crystal, symmetry, system, experiment, theory, remark, calculated Eg^dir [eV]
monoclinic zirconium oxide, #14, -1.5% uniaxial strain along [001], "unstrained ZrO2 (monoclinic, P21/c): smallest direct gap 5.3 eV (electron energy loss spectroscopy)", HSE06@PBE, -, 5.652
antifluorite dirubidium oxide, -, -, -, TASK, -, 4.451
triclinic Ag2BeSSiTe3, #1, -, -, r2SCAN meta-GGA, -, 1.547
SiTe, Cmc21, +0.75% uniaxial strain along [001], -, DFT-LDA, -, 0.312
H3Te2, P1, -, -, r2SCAN+D3(BJ), -, 2.342
triclinic C6H8B2O4, #2, "+2.4% biaxial strain in the (010) plane, other dimensions held", -, evGW@r2SCAN, -, 6.766
rhombohedral O2RbY, #166, +3.38% shear strain between [11-20] and [1-100], -, HSE06@PBE, -, 5.410
monoclinic antimony oxysulfide, #12, -, -, GW (G₀W₀@PBEsol), -, 1.827
triclinic F2O2Pd, #2, "+2.4% biaxial strain in the (100) plane, other dimensions held", -, HSE06+D3(BJ), -, 2.147
vacancy-ordered double perovskite Br6Rb2Se, -, -1.2% uniaxial strain along [111], -, r2SCAN meta-GGA, -, 2.253
orthorhombic Mg2N4SbTl, #31, -, -, GW (G₀W₀@PBEsol), -, 1.394
B3GaN2P2, -, "two-dimensional (2D) nanosheet, -2% uniaxial strain in its plane, at right angles to a shortest lattice vector", -, LAK, doubtful: the cell may not be fully relaxed, 2.485